Formula & Symmetry & System & Functional & Remark & Result & experiment \\
\hline
alpha-cobalt iodide & - & - & r2SCAN+rVV10 & not the ground state & largest spin moment on one atom 2.519 μB & - \\
Mo₃P (trimolybdenum phosphide) & I4̄2m & -3.6% biaxial strain in the (001) plane & PET-OMat-S (machine-learned potential) & - & volume 14.2 Å³/atom & unstrained Mo3P (I-42m): volume 14.46 Å³/atom (173 K, diffraction) \\
rock-salt potassium bromide & - & - & DFT-r2SCAN & - & hole mass (harmonic mean over directions) 1.404 m_e; melting point 893.2 K & melting point 730 °C (cubic, single crystal) \\
Sr₂Fe₂OS₂F₂ & I4/mmm & no spin & DFT-PBEsol & doubtful: it includes the strain energy of another functional's geometry & energy relative to the ferromagnetic start 398.7 meV per Fe atom & - \\
ScTaO4 & P-4m2 & - & PW91 & doubtful & mean electron mass 0.68 m_e & - \\
MnAl₂B₆ (manganese aluminum boride) & C2/m & - & MACE-MPA-0 (machine-learned potential) & - & bulk modulus 246 GPa & - \\
Fe-Ag compound FeAg₃ & Pm3̄m & - & DFT (LDA) & not the ground state & net moment 0.73 μB/atom & - \\
InGaAlP₃ (indium gallium aluminum phosphide) & Imm2 & - & PET-OMAD-S (machine-learned potential) & - & lowest optical phonon at the zone centre (negative if imaginary) 67.89 cm⁻¹ & - \\
ordered Cd₀.₅Zn₀.₅HF & Cmmm & at 10 GPa & optB88-vdW & - & volume 10.7 Å³/atom & - \\
LiMgSn & P63/mmc & - & DFT-r2SCAN & - & density of states within about 0.2 eV of the Fermi level 0.401 states/eV per atom & - \\
Be₂InN₂Cl & P6̄m2 & - & mBJ & doubtful & hole mass (harmonic mean over directions) 0.980 m_e & - \\
anti-Ruddlesden-Popper Sr4Sb2O & I4/mmm & - & HSE06@PBE & - & theoretical smallest direct gap 1.761 eV & - \\
Ta3WMo2 & Amm2 & -1.5% uniaxial strain along [010] & EAM (force field) & - & energy relative to the unstrained cell 3.095 meV/atom; uniaxial stress, positive in tension -3.924 GPa & - \\
Pt3NiSi4 & Pmc21 & +0.75% biaxial strain in the (001) plane & r2SCAN+rVV10 & - & density of states within about 0.4 eV of the Fermi level 0.267 states/eV per atom & - \\
InGaAlAs₃ (indium gallium aluminum arsenide) & P3m1 & - & DFT-PBEsol & without LO-TO splitting & top optical phonon 359 cm-1 & - \\
ordered LiTa₀.₅Nb₀.₅O₃ & Amm2 & at 20 GPa & DFT-PBEsol & - & lattice constant a 5.746 Å; lattice constant b 6.192 Å; lattice constant c 6.328 Å; density 5.661 g/cm³; mean distance to the nearest neighbour 1.786 Å; shortest distance from Nb to its first shell of neighbours 1.733 Å & - \\
Sr2ZrRuO6 & I4/m & -4.5% biaxial strain in the (001) plane & DFT-PBEsol & - & volume 12.1 Å³/atom & - \\
BaPbNb2O6 & P4/mmm & P4/mmm order with 67% unlike pairs & DFT (LDA) & doubtful: it includes the strain energy of another functional's geometry & energy relative to the Fm-3m order 4.024 meV/atom & - \\
Pb₂FeNbO₆ (lead iron niobium oxide) & P4/mmm & +2% uniaxial strain along [001], other dimensions held & DFT-PBE & not the ground state & theoretical band gap 0.00 eV & unstrained PbFe0.5Nb0.5O3 (perovskite, Cm): band gap 2.55 eV (powder, UV-Vis spectroscopy) \\
Fe-Co-Ni compound FeCoNi & P2/m & +1.6% uniaxial strain along [001] & WC & - & density of states within about 0.2 eV of the Fermi level 0.840 states/eV per atom; spin polarisation near the Fermi level -61.10 %; largest spin moment on one atom 2.661 μB & - \\
Nb₃GeO₈ & P4/mmm & - & MACE-MPA-0 (machine-learned potential) & - & lowest optical phonon at the zone centre (negative if imaginary) -192.1 cm⁻¹ & - \\
VPtTe₄ (vanadium platinum telluride) & P2/m & -1.5% biaxial strain in the (100) plane & PBE+D3(BJ) & - & lattice constant a 5.725 Å; lattice constant b 3.776 Å; lattice constant c 6.734 Å; density 8.627 g/cm³; mean distance to the nearest neighbour 2.682 Å; shortest distance from Te to its first shell of neighbours 2.670 Å & - \\
Mo (molybdenum) & - & - & DFT (LDA) & - & volume 15.2 Å³/atom & volume 15.57 Å³/atom (diffraction) \\
ordered HgCl₀.₅I₀.₅ & I4mm & +3% uniaxial strain along [110], other dimensions held & rev-vdW-DF2 & - & lowest optical phonon at the zone centre (negative if imaginary) 29.74 cm⁻¹ & - \\